Computed values

formula; symmetry; case; functional; remark; calculated band gap [eV]; experiment
CdZn5Se6; P-4m2, tetragonal; -; DD-r2SCANH; -; 2.56; CdZn5Se6 (alloy, F-43m): band gap = 2.43 eV (295 K, free-exciton photoluminescence)
SnSi7; P-4m2; -; DFT-HSE06; -; 0.84; -
LiIrS2; P3m1, trigonal; -; evGW0@r2SCAN; -; 2.18; -
TaTiW4Mo2; P-4m2, tetragonal; -; r2SCAN+D3(BJ); -; 0.00; -
MgBe7S5Se3; P3m1; -; r2SCAN0+SOC; -; 4.20; -
Ag2AlGaO4; P-3m1, trigonal; (1,1) superlattice; MS2; -; 1.07; -
NbCuSn; P6_3/mmc, hexagonal; -; r2SCAN-L; -; 0.00; -
aluminum orthoarsenate; F-43m, cubic; -; r2SCAN+D3(BJ)-ATM; -; 4.97; -
MgCdTe2; P-4m2; -; GW (G0W0 from r2SCAN); -; 2.69; -
CaSnS2; P4/mmm; -; DFT (LDA); -; 0.00; -
GeZr2S3Se3; P3m1, trigonal; biaxially strained by +0.75% in the (10-10) plane; r2SCAN+rVV10; doubtful: the gap is so narrow that the bands may be crossed or inverted; 0.08; -
Hg2ZnSeTe2; Imm2, orthorhombic; ε = -3.6% along [100], all other strain components zero; DFT-HSE06; -; 0.29; -